Calculated properties

compound & symmetry & measured & theory & formation enthalpy [eV per atom] \\
\hline
monoclinic FeGaMn4 & C2/m & - & r²SCAN & -0.11 \\
orthorhombic AsO4Ta & Pnna & - & HSE06 & -2.16 \\
orthorhombic Bi2Th & Pnma & - & r²SCAN & -0.67 \\
γ-CuTi-type AgZr & - & - & r²SCAN & -0.12 \\
monoclinic O5Ti2V & C2/c & - & HSE06 & -3.05 \\
orthorhombic BiHfNi & Pmma & - & r2SCAN+rVV10 & -0.40 \\
tetragonal Ga16Ge8N32SnZn7 & I-42m & - & r2SCANh & -0.44 \\
orthorhombic MoO3Y & Pnma & - & r2SCANh & -2.86 \\
orthorhombic BiBrCdSe2 & Pnma & - & r2SCAN+rVV10 & -0.69 \\
rhombohedral NaS5Sc4 & R-3m & - & r²SCAN & -2.07 \\
hexagonal Se4Ta3 & P6_3/m & - & r2SCAN+rVV10 & -0.84 \\
In6MoO12 & R-3 & - & HSE06 & -1.65 \\
Ca7MgGe16O40 & P1 & - & HSE06 & -2.12 \\
B2 YZn & Pm-3m & formation enthalpy = -89.7 kJ/mol (give or take 0.023, extrapolated from higher temperatures, at 298 K, from the vapour pressure of zinc) & r²SCAN & -0.39 \\
tetragonal zinc indium selenide (ZnIn2Se4) & I-4 & - & HSE06 & -0.73 \\
hexagonal Cu3Ga & P6_3/mmc & - & r²SCAN & -0.10 \\